Formula	Symmetry	System	Theory	Result	measured
NbMo2Tc3	P-3m1	(0001) surface	r2SCAN+rVV10	surface energy 3.2 J/m2	-
Rb2NaBiF6	P21/c	compare: mixture	DFT (LDA)	volume in LDA 16.84 Å³ per atom; formation energy in LDA -2.815 eV per atom	Rb2NaBiF6 (Fm-3m): volume = 18.24 Å³/atom (diffraction)
Mo2SiSe2S4	P21/m	-	r2SCAN+rVV10	energy of formation -0.8 eV/atom	-
HfTa7SbTeO25	Amm2	-	DFT-HSE06	calculated band gap 1.3 eV	-
LaRu4P12	Im-3	-	DFT-r2SCAN	net moment 0.0 μB/atom	-
GaN3	I4/mcm	-	an independent-particle absorption spectrum (r2SCAN, shifted to HSE06's gap)	calculated height of the onset of absorption above the band gap 0.72 eV; birefringence at 589 nm 0.091; refractive index at 589 nm 2.75	-
BeAl2S4	Fd-3m	-	DFT-r2SCAN	energy of formation -1.2 eV/atom	-
Ca3AuN	Pm-3m	-	DFT-PBEsol	shear modulus 34 GPa; Young's modulus 86 GPa	-
Ti2Mo2C3	R-3m	-	DFT-r2SCAN	volume 11 Å³/atom	-
Ti6AuIn	Pm-3	-	DFT-r2SCAN	energy of formation -0.3 eV/atom	-
Ra4PdPt4Cd	C2/m	-	DFT-PBEsol	net moment 0.0 μB/atom	-
HgZnSe2	I-42d	-	HSE06+D3	volume 25 Å³/atom	-
PtWO4	Pnma	-	r2SCAN+U	density 7.02 g/cm³; energy above competing phases 172 meV/atom	-
Mg14Ti7O12N9	P-3m1	-	r2SCAN, from the optical spectrum	plasma energy of the free electrons 2.53 eV	-
MgZnO2	P-4m2	temperature: 300	DFT-r2SCAN	lattice thermal conductivity along c at 300 K by the Boltzmann equation in r2SCAN 33.70 W/(m K)	-
TaNb6Al	Pm-3	(100) surface	DFT-r2SCAN	surface energy 2.4 J/m2	-